PBE+D3(BJ) run on trigonal HfO₂ (hafnium oxide) [P3̄m1], +3.6% shear strain between [11-20] and [0001] finished: average nearest-neighbor distance = 2.098 angstrom, minimum distance from Hf to its nearest neighbors = 2.098 angstrom, largest Hf–ligand distance in the first coordination shell = 2.099 angstrom
PBE run on AlGa [P4/mmm], at 4 GPa finished: minimum optical phonon frequency ω_min at the Γ point (imaginary modes negative) = 143.0 cm-1
HSEsol run on cubic cesium silver indium bromide finished: calculated direct band gap = 1.214 eV; vs expt.: optical gap = 2.36 eV (powder, diffuse reflectance)
PBE run on antiperovskite RhFe₃N [Pm3̄m], +0.5% biaxial strain in the (001) plane finished: net magnetization = 1.82 Bohr magnetons per atom; vs expt.: unstrained RhFe3N (Pm-3m): net moment = 1.66 μB/atom (from the saturation magnetisation)
rev-vdW-DF2 run on Sn3ZnO4 [C2/m] finished: average electron effective mass = 0.59 m_0
PBEsol run on rhombohedral Bi₂PdPtY₂ [R3m] finished: V/N = 24.3 Å³ per atom
HSE06@PBE run on tetragonal AlAsO₄ (aluminum arsenate) [I4̄] finished: calculated direct band gap = 6.383 eV
r2SCAN run on trigonal In₆Sb₅N [P31m], -3.6% biaxial strain in the (0001) plane finished: calculated bandgap = 0.00 eV
PBEsol run on monoclinic Ni₂Co₄Ru [Cm], +0.8% biaxial strain in the (010) plane finished: lattice constant a = 10.90 angstrom, lattice parameter b = 2.470 angstrom, unit-cell parameter c = 6.139 angstrom, mass per unit volume = 9.836 g cm⁻³, average nearest-neighbor distance = 2.442 angstrom, minimum distance from Ru to its nearest neighbors = 2.470 angstrom
PBEsol run on rhombohedral MoTi [R3̄m] finished: DOS within ~0.2 eV of EF = 1.173 states/eV per atom
SevenNet-0 (machine-learned potential) run on rhombohedral Pb₂TlCsF₆ [R3], +1% biaxial strain in the (0001) plane finished: V/N = 22.7 Å³ per atom
LDA run on rhombohedral ZnCdTe₂ [R3̄m] finished: ΔHf = -0.21 eV per atom